First-principles data

At the HSE06 hybrid DFT level, the Pt(Si) defect (site 1 of 2) in alpha-silicon nitride in P31c, no. 159 (1 out of 12) shows a calculated widest gap near the Fermi level of 1.659 eV and a calculated gap between filled and empty levels of 1.659 eV. Measurements on undoped Si3N4 (P31c) find an optical gap of 5.6 eV (powder, diffuse reflectance edge).

At the EAM (force field) level, Co₃Pd₂Ni₃ in R3m, no. 160 shows an elastic constant C44 of 50.68 GPa, a Poisson's ratio (Hill average) of 0.341, a longitudinal speed of sound in a polycrystal of 4.975 km/s, a transverse speed of sound in a polycrystal of 2.447 km/s and an elastic Debye temperature of 355.3 K.

At the HSE06 hybrid DFT level, the Ge(In) defect in MgIn₂Ga₉ in P4/mmm, no. 123 (1 out of 8) (remark: doubtful: it includes the strain energy of another functional's geometry) shows a substitution energy of 0.35 eV.

According to DFT (PBEsol), the Mg(Sc) defect in Sc₂MoGa₅ in I4mm, no. 107 (1 out of 8) has a substitution energy of 1.36 eV.

At the r2SCAN meta-GGA level, a neutral Ge-on-Mo antisite in Nb4MoGe3 in C2/c (32-atom cell) shows a density of states within about 0.4 eV of the Fermi level of 0.541 states/eV per atom.

At the r2SCAN+SOC level, a (100)-oriented surface of ZrCuGa in Pnma, no. 62 (12.9 Å thick film) shows a density of states within about 0.2 eV of the Fermi level of 0.757 states/eV per atom.

At the r2SCAN meta-GGA level, Ba2LaFeO6 in Fm-3m shows a largest spin moment on one atom of 2.647 μB.

At the LDA (VWN) level, the Bi(Zr) defect in Zr₃O in R3̄c, no. 167 (1 out of 24) shows a density of states within about 0.4 eV of the Fermi level of 0.695 states/eV per atom.

At the HSE06 hybrid DFT level, the La(Mg)⁰ defect in Mg₃La₃PdAu₂ in P31m, no. 157 (54-atom supercell) shows a density of states within about 0.4 eV of the Fermi level of 0.713 states/eV per atom.

According to r2SCAN meta-GGA, Na₃LiMn₂Br₄Cl₄ in Pm, no. 6 has a shear modulus (Hill average) of 11.63 GPa, a Young's modulus (Hill average) of 29.02 GPa, a largest spin moment on one atom of 4.585 μB, an energy of mixing from Li2MnBr2Cl2 and Na2MnBr2Cl2 in the Pmm2 structure of 3.437 meV/atom, a Poisson's ratio (Hill average) of 0.248 and a longitudinal speed of sound in a polycrystal of 3.380 km/s.

According to HSE06 hybrid DFT, the Mo(Se)⁰ defect (site 2 of 4) in TaW₂MoSe₈ in P6̄m2, no. 187 (supercell size: 36 atoms, reference: pure elements) (remark: doubtful: it includes the strain energy of another functional's geometry) has a defect formation energy of 5.47 eV.

At the DFT (PBEsol) level, the O(N) defect (next to 3 V and 3 W) in CrV₂WN₄ in P6̄m2, no. 187 (1 out of 16) shows a substitution energy of -0.08 eV.